Calculated properties

PET-OMAD-S (machine-learned potential) predicts that Y4Au3Zn (space group P4/mmm) (-2% biaxial strain in the (001) plane) has a volume of 21.8 Å³/atom.
DFT (r2SCAN) predicts that monoclinic ordered Hf0.25Zr0.75Se3 (space group Cm) (-1.5% axial strain in the [010] direction) has a mean electron mass of 0.44 m_e.
AM05 gives C51H33Cl3O4S4 (space group P1) (at 2 GPa) a calculated band gap of 2.45 eV.
DFT (r2SCAN) gives orthorhombic Cu3Pt (space group Pmm2) (uniaxial ε_[010] = -3%, ε⊥ = 0) a density of states within about 0.2 eV of the Fermi level of 0.308 states/eV per atom, a mean Fermi velocity of 6.668 10⁵ m/s, an energy relative to the unstrained cell of 12.45 meV/atom and a uniaxial stress, positive in tension of -10.33 GPa.
DFT (r2SCAN) predicts that triclinic PbZnCu4 (space group P-1) has a volume of 14.8 Å³/atom.
DFT (PBEsol) predicts that tetragonal FeRuLaSi2 (space group I-4m2) (remark: without LO-TO splitting) has a top optical phonon of 436 cm-1.
DFT (PBEsol) gives tetragonal ordered Cd0.5Hg0.5Se (space group P4/mmm) (at 1.5 GPa) a volume of 22.2 Å³/atom.
GW (G0W0@HSE06) gives In2Ga3Al3P8 (space group P3m1) a calculated smallest direct gap of 2.243 eV.
DFT (PBEsol) gives rhombohedral AlCuSeTe (space group R3m) an energy of formation of -0.33 eV/atom.
DFT (PBEsol) gives TiTaO4 (space group I-4m2) (+0.8% biaxial strain in the (001) plane) a net moment of 0.12 μB/atom.
DFT (r2SCAN) predicts that YbIn2O4 (space group C2/m) has a shortest distance from O to its first shell of neighbours of 1.987 Å and a longest distance from O to its first shell of neighbours of 2.302 Å.
MVS gives Mn3Si (space group Fm-3m) (+1% biaxial strain in the (001) plane, other dimensions held) a net moment of 1.79 μB/atom.
DFT (PBEsol) predicts that rhombohedral CuPtAl3 (space group R3m) (at 2.5 GPa) has a density of states within about 0.2 eV of the Fermi level of 0.336 states/eV per atom.
hybrid DFT (HSE06) gives wurtzite InAs (ε_biax = +1.6% in the (10-10) plane, all other strains zero) a calculated smallest direct gap of 0.242 eV. When InAs (wurtzite, P63mc) is measured, the band gap is 0.48 eV (nanostructure, 10 K, polarized photocurrent spectroscopy).
DFT-LDA predicts that cubic MoSrS3 (space group Pm-3m) has a density of states within about 0.2 eV of the Fermi level of 0.494 states/eV per atom.
DFT (r2SCAN) gives monoclinic In4K4Po3Te (space group Cm) a density of 4.893 g/cm³, a mean distance to the nearest neighbour of 3.182 Å, a lattice constant a of 9.049 Å, a lattice constant b of 10.82 Å, a lattice constant c of 9.762 Å and a β of the conventional cell of 103.4 °.
r2SCAN+D3(BJ) predicts that Mg2InO4 (space group I4/mmm) (remark: doubtful: it includes the strain energy of another functional's geometry) has an energy of formation of -1.64 eV/atom.
MVS predicts that tetragonal Pd4CdSr2Sb3 (space group P-4m2) (remark: doubtful) has a density of states within about 0.2 eV of the Fermi level of 0.383 states/eV per atom.
SevenNet-l3i5 (machine-learned potential) gives W8Pt (space group I4/mmm) a volume of 16.3 Å³/atom.
r2SCAN+D3(BJ) predicts that trigonal ordered In0.5Al0.5S0.25Te0.75 (space group P3m1) (under biaxial strain of -1% in the (0001) plane) has a volume of 30.7 Å³/atom.
hybrid DFT (HSE06) predicts that MnS2 (space group P-3m1) (+3.6% biaxial strain in the (0001) plane) has a density of states within about 0.2 eV of the Fermi level of 0.131 states/eV per atom, a spin polarisation near the Fermi level of 99.08 % and a largest spin moment on one atom of 3.567 μB. When unstrained MnS2 (pyrite, Pa-3) is measured, the ordered moment is 5 μB (for Mn).
MACE-MPA-0 (machine-learned potential) predicts that tetragonal Au3FeTi4 (space group P4/mmm) has an energy of formation of -0.36 eV/atom.
hybrid DFT (HSE06) gives 9R-BaSiO3 (under biaxial strain of -1.5% in the (0001) plane) a calculated band gap of 5.83 eV.
HISS gives tetragonal In5Ni4 (space group I4/mmm) a volume of 16.6 Å³/atom.
DFT (PBEsol) predicts that orthorhombic ordered Hf0.25Zr0.75Co (space group Pmmm) has a volume of 15.3 Å³/atom.
PET-MAD-S 1.6 (machine-learned potential) gives tetragonal ordered Hf0.5Zr0.5B (space group P4/mmm) a lowest optical phonon at the zone centre (negative if imaginary) of 146.5 cm⁻¹.
RPA@r2SCAN predicts that hexagonal TaCo6Si4 (space group P-6m2) (remark: doubtful: it includes the strain energy of another functional's geometry) has an energy of formation of -0.33 eV/atom.
DFT-LDA predicts that cubic FeBe5 (space group F-43m) (+1.5% axial strain in the [001] direction) has a calculated band gap of 0.00 eV.
r2SCAN+rVV10 predicts that rhombohedral Cd4SnSe4Te (space group R3m) has an energy of formation of -0.56 eV/atom.
DFT (r2SCAN) gives monoclinic ordered Ta0.5Nb0.5C (space group C2/m) (C2/m-ordered) an energy of formation of -0.72 eV/atom.
PET-OMat-S (machine-learned potential) gives tetragonal CuPtCo2 (space group P4mm) a lowest optical phonon at the zone centre (negative if imaginary) of 105.4 cm⁻¹.
PET-OMat-S (machine-learned potential) predicts that trigonal Cu2Pt2Co (space group P-3m1) (+1.2% axial strain in the [0001] direction) has a volume of 13.5 Å³/atom.